L12 PtAu3 was studied in r²SCAN+rVV10, where its formation enthalpy equals 0.0 eV atom⁻¹.
Li4Ba3As4 (space group Immm) was studied in HSE06 hybrid DFT, where its theoretical direct gap Eg^dir equals 0.65 eV.
Within VASP (PBEsol with hybrid band edges), GaN–AlN alloy (32% AlN) doped with Zn to 10^15.5 cm⁻³, grown at 800 °C, anion share 0.9 and a hydrogen partial pressure of 10^0 bar, with a post-growth anneal at 800 °C (remark: hydrogen from H2 or its compound with the anion, whichever gives it the lower chemical potential) is found to have an acceptor ionisation energy of 1.02 eV.
Within r2SCAN meta-GGA, CsLiWO4 (space group C2221) is found to have an atomic volume of 21 Å³ per atom.
Within r2SCAN meta-GGA, Li2SnPoO6 (space group Pnn2) is found to have a magnetic moment per atom of 0.0 μB/atom.
Within r2SCAN meta-GGA, NaLuO2 (space group I41/amd) is found to have a theoretical density of 7.52 g cm⁻³, an energy above the convex hull of competing phases of 15 meV per atom and a cohesive energy of 5.82 eV atom⁻¹.
Si: silicon with 3 Si added, in charge state +2, structure ec8834 was studied in our DFT code (PBEsol), where its energy referenced to the starting point equals 0.30 eV.
Within r2SCAN meta-GGA, CuGaCl4 (space group P222) is found to have a hole self-trapping energy of 0.50 eV and a self-trapped hole (STH) level above Ev of 0.98 eV.
Within our DFT code (PBE), Ag(100)|MgO|MnO at +1.5% strain is found to have a WF of 3.16 eV, an E_order of 0.193 meV, a film stress–thickness product of 1.43 N/m and an ideal work of adhesion of 0.603 J m-2.
ReGa2Ge (space group P42/mnm) was studied in r2SCAN meta-GGA, where its formation enthalpy equals -0.1 eV atom⁻¹.
Ba2Ir3Ag (space group R-3m) was studied in r2SCAN meta-GGA, where its magnetic moment per atom equals 0.0 μB/atom.
GaAs–AlAs alloy (25% AlAs) doped with Be to 10^18.65 cm⁻³, grown at 400 °C, anion share 1 and a hydrogen partial pressure of 10^−1 bar, with a post-growth anneal at 400 °C was studied in VASP (PBEsol with hybrid band edges), where its log10 hole carrier concentration (cm-3) equals 18.58, its acceptor ionisation energy equals 0.0324 eV, its log10 of the compensating charge concentration in cm⁻³ equals 17.57 and its chemical-potential supersaturation equals 0.157 eV.
Within r²SCAN+rVV10, Cd(OH)2·2H2O (space group C2/m) is found to have an energy above the convex hull of competing phases of 6 meV per atom.
the +0%-strained heterostructure on GaN with the barrier sequence (AlN)_10(GaN)_2, a top contact of NbC and In incorporated in channel plane 6 was studied in our DFT code (PBE) (remark: planes in order from the GaN), where its sheet carrier density equals 15.0 10¹²/cm², its φb,mean equals 2.02 eV, its minimum nitride-plane buckling Δz_min equals 0.58 Å, its electron gas depth equals 12.1 Å and its energy splitting between quantized subbands equals 0.737 eV.
FeRu3Si4 (space group P4/mmm) was studied in r2SCAN meta-GGA, where its formation enthalpy equals -0.5 eV atom⁻¹.
Measurements on BaTiO3 (Pm-3m) find a volume of 13.61 Å³/atom (diffraction). cubic BaTiO3 was studied in r2SCAN meta-GGA, where its atomic volume equals 13 Å³ per atom.
Within HSE06 hybrid DFT, Rb2ScInO4 (space group Pm) is found to have a theoretical direct gap Eg^dir of 4.57 eV.
Within r²SCAN+rVV10, ThIrGe3 (space group I4mm) is found to have a theoretical density of 11.03 g cm⁻³, an energy above the convex hull of competing phases of 22 meV per atom, a cohesive energy of 5.91 eV atom⁻¹ and a density of states at the Fermi energy of 0.32 per eV per atom.
Within vdW-DF3-opt2, AsTeI (space group P63mc) is found to have a formation enthalpy of -0.1 eV atom⁻¹.
The (11-20) surface of TbMgRh (space group P-62m) was studied in RPBE, where its carbon adsorption energy calculated with the RPBE functional equals 2.22 eV.
Within HSE06, with the vacuum from r²SCAN+rVV10, the (101) surface of chalcopyrite AgAlSe2 (space group I-42d) is found to have a HSE06 ionisation potential (IP) of 6.29 eV and a HSE06 electron affinity of the most stable surface of 3.95 eV.
BaAuGa (space group P213) was studied in r2SCAN meta-GGA, where its theoretical density equals 7.93 g cm⁻³, its energy above the convex hull of competing phases equals -42 meV per atom, its cohesive energy equals 3.50 eV atom⁻¹ and its density of states at the Fermi energy equals 0.23 per eV per atom.
Within r²SCAN+rVV10, Ra2ZnAs2 (space group Ibam) is found to have an atomic volume of 32 Å³ per atom.
Within r2SCAN meta-GGA, double perovskite Sr2AlTaO6 (space group Fm-3m) is found to have a theoretical density of 6.74 g cm⁻³, an energy above the convex hull of competing phases of -60 meV per atom and a cohesive energy of 6.59 eV atom⁻¹.